Calculated properties

r2SCAN+rVV10 gives Cs6Li5AlAs2Te2Se2 (space group #49) a theoretical E_gap of 1.90 eV.
HSE06 gives α-NaVO3 a theoretical E_gap of 4.87 eV. When it is measured, the band gap is 3.1 eV (powder, 295 K, diffuse reflectance).
r2SCAN+U gives ZnFe7Si4O16 (space group Pc) a theoretical E_gap of 2.44 eV.
DD-r2SCANH with spin-orbit coupling gives Cs11La13N2S23 (space group #6) a theoretical E_gap of 2.59 eV.
HSE06 predicts that MgAl2GeP4 (space group #31) has a theoretical E_gap of 2.05 eV.
r2SCAN+rVV10 predicts that InSn2Se2Br (space group #11) has a theoretical E_gap of 0.55 eV.
HSE06 predicts that (H3O)SbTe3O12 (space group #160) has a theoretical E_gap of 2.56 eV.
DD-r2SCANH with spin-orbit coupling gives Zn3TeO4F4 (space group #10) a theoretical E_gap of 4.90 eV.
HSE06 predicts that Hf7Ni8Sn4Sb4 (space group #119) has a theoretical E_gap of 0.68 eV.
r2SCAN gives TlLaW2O8 (space group #3) a theoretical E_gap of 2.64 eV.
r2SCAN predicts that MgAl2O4 (space group #62) has a theoretical E_gap of 5.62 eV.
r2SCAN gives Hf19Os25Ga11 (space group #42) a theoretical E_gap of 0.00 eV.
HSE06 predicts that monoclinic InGaO3 has a theoretical E_gap of 3.44 eV. In experiments on it, the band gap is 3.3 eV (β-Ga2O3 type, approximate).
r2SCAN gives Ti4Ni2N (space group Fd-3m) a theoretical E_gap of 0.00 eV.
HSE06 gives MgMn2P2 (space group P-3m1) a theoretical E_gap of 1.63 eV.
HSE06 gives CaCu2SnS4 (space group #152) a theoretical E_gap of 1.79 eV.
r2SCAN gives YRh2In (space group #225) a theoretical E_gap of 0.00 eV.
HSE06 predicts that Ba4CuScHf2O9Se (space group #129) has a theoretical E_gap of 2.86 eV.
HSE06 gives FeCoSi2 (space group #225) a theoretical E_gap of 0.00 eV.
HSE06 predicts that Bi16O7SF32 (space group #1) has a theoretical E_gap of 4.93 eV.
r2SCAN predicts that Mg3TeO6 (space group #33) has a theoretical E_gap of 3.65 eV.
HSEsol gives Ag16PbMg7Ge8Se32 (space group #1) a theoretical E_gap of 1.48 eV.
HSE06 gives LiCuSiS3 (space group P42/mnm) a theoretical E_gap of 3.18 eV.
HSE06 predicts that AcAlN2 (space group #14) has a theoretical E_gap of 3.53 eV.